DFT results

[BLYP] MnTe (R-3m): highest zone-centre vibration of the computed cell = 147.7 cm⁻¹, largest spin moment on one atom = 4.251 μB [experiment: MnTe (NiAs type, P63/mmc): ordered moment 5 μB (for Mn)]
[LDA] Mg3PH3 (Pm-3m): energy of formation = -0.23 eV per atom
[r²SCAN] CaF2 (Fm-3m), -1% equibiaxial strain in (111): volume = 13.3 Å³ per atom [experiment: unstrained CaF2 (Fm-3m): volume 13.58 Å³/atom (diffraction)]
[GGA-PBEsol] PtLi8O6 (R-3): lowest optical phonon at the zone centre (negative if imaginary) = 190.4 cm⁻¹, mean electronic relative permittivity = 3.996, long-wavelength refractive index (mean over directions) = 1.999, birefringence (extraordinary less ordinary index) = 0.047
[GGA-PBEsol] GeZn2O3 (Cm), lattice fixed to that of CdZn2O3 (remark: doubtful): hole mass (harmonic mean over directions) = 2.194 m_e
[MACE-MPA-0 (machine-learned potential)] zinc-blende ZnS, [111] axis strained uniaxially by -1%: energy relative to the unstrained cell = 0.730 meV/atom, uniaxial stress, positive in tension = -1.149 GPa
[GGA-PBEsol] ZnSc2GeO6 (P-6m2), lattice fixed to that of Sc2ZnSiO6 (remark: doubtful): mean distance from the Ge site to its 2 nearest neighbours = 1.787 Å
[PET-OMat-S (machine-learned potential)] Ni4Fe3 (C2/m): volume = 11.2 Å³ per atom
[r²SCAN] TiSi2 (Fm-3m): net moment = 0.24 μB per atom
[GGA-PBE] RhRu3 (R-3m): resistivity times mean free path, ρλ (in the basal plane) = 3.772 10⁻¹⁶ Ω m², resistivity times mean free path, ρλ (along c) = 5.514 10⁻¹⁶ Ω m²
[EAM (force field)] Al4CuNi3 (R-3m): volume = 13.4 Å³ per atom
[HSE06] PbTe2O5 (P21/c): calculated smallest direct gap = 3.778 eV
[PET-OMat-S (machine-learned potential)] Au2Ni3Sn2 (C2/m) (remark: without LO-TO splitting): top optical phonon = 227 cm⁻¹
[GGA-PBE] Mn2ZnTe4 (Fd-3m): lattice constant a = 11.49 Å, density = 6.002 g/cm³, mean distance to the nearest neighbour = 2.697 Å, shortest distance from Zn to its first shell of neighbours = 2.666 Å, longest distance from Zn to its first shell of neighbours = 2.666 Å [experiment: a = 11 Å (spinel, sample contains ZnTe and unknown impurity, X-ray diffraction)]
[GLLB-SC] Zn4S3Se (P3m1): calculated band gap = 3.11 eV
[PBE+D3(BJ)] VNb2TaO10 (Pm) (remark: doubtful): hole mass (harmonic mean over directions) = 2.208 m_e
[SevenNet-0 (machine-learned potential)] Ba2H3NO6 (P-62m), +3.6% equibiaxial strain in (0001): energy relative to the unstrained cell = 10.22 meV/atom, mean in-plane stress, positive in tension = 3.076 GPa
[GGA-PBE] NiCoRu2 (P3m1), lattice fixed to that of Ru2IrNi: density of states within about 0.2 eV of the Fermi level = 1.293 states/eV per atom, spin polarisation near the Fermi level = -26.68 %, largest spin moment on one atom = 1.675 μB, Drude plasma energy (mean over directions) = 5.424 eV, Drude plasma energy (in the basal plane) = 5.578 eV, Drude plasma energy (along c) = 5.103 eV
[PBE+U] ZnCo2Mn9O16 (C2): volume = 11.4 Å³ per atom
[GGA-PBE] Al2Ni3 (P4/mmm): density of states within about 0.2 eV of the Fermi level = 0.643 states/eV per atom, spin polarisation near the Fermi level = -11.03 %, largest spin moment on one atom = 0.210 μB
[PET-OMat-S (machine-learned potential)] Ni2CoRuSi8 (P2/m), -1% equibiaxial strain in (001): volume = 13.6 Å³ per atom
[GGA-PBE] 2H-CuScO2 (P63/mmc), +1.6% biaxial (0001) strain at constant perpendicular cell length: lowest optical phonon at the zone centre (negative if imaginary) = 54.53 cm⁻¹, mean electronic relative permittivity = 5.794
[GFN1-xTB (tight binding)] MoWS2Se2, isolated sheet, +3.2% uniaxial strain along the shortest lattice vector, other dimensions fixed: lowest optical phonon at the zone centre (negative if imaginary) = 93.63 cm⁻¹
[LDA] Ba3Y2O5F2 (I4/mmm): mean electron mass = 0.45 electron masses
[GW (G₀W₀@PBE)] BiSbO4 (Cmmm), [010] axis strained uniaxially by +2.4%: calculated smallest direct gap = 2.797 eV
[GGA-PBE] Mo (Im-3m), initial structure: BCC: volume = 15.8 Å³ per atom [experiment: volume 15.59 Å³/atom (diffraction)]
[PBE+D3] MgZnO2 (R3m), +1.6% biaxial strain in the (0001) plane: energy relative to the unstrained cell = 4.818 meV/atom, mean in-plane stress, positive in tension = 3.851 GPa
[GGA-PBEsol] baddeleyite-type HfO2: energy of formation = -3.57 eV per atom [experiment: formation enthalpy -1145 kJ/mol (monoclinic)]
[optB86b-vdW] Ni3PtGe4 (Pm), +2.25% equibiaxial strain in (100): density of states within about 0.2 eV of the Fermi level = 0.373 states/eV per atom
[MACE-MPA-0+D3(BJ) (machine-learned potential)] La2Ag2Hf3O10 (I4/mmm): volume = 14.3 Å³ per atom
[GGA-PBEsol] AlCu2Ru (Fm-3m): volume = 12.6 Å³ per atom
[TPSS] ZrGeO4 (Cmmm): hole mass (harmonic mean over directions) = 1.705 m_e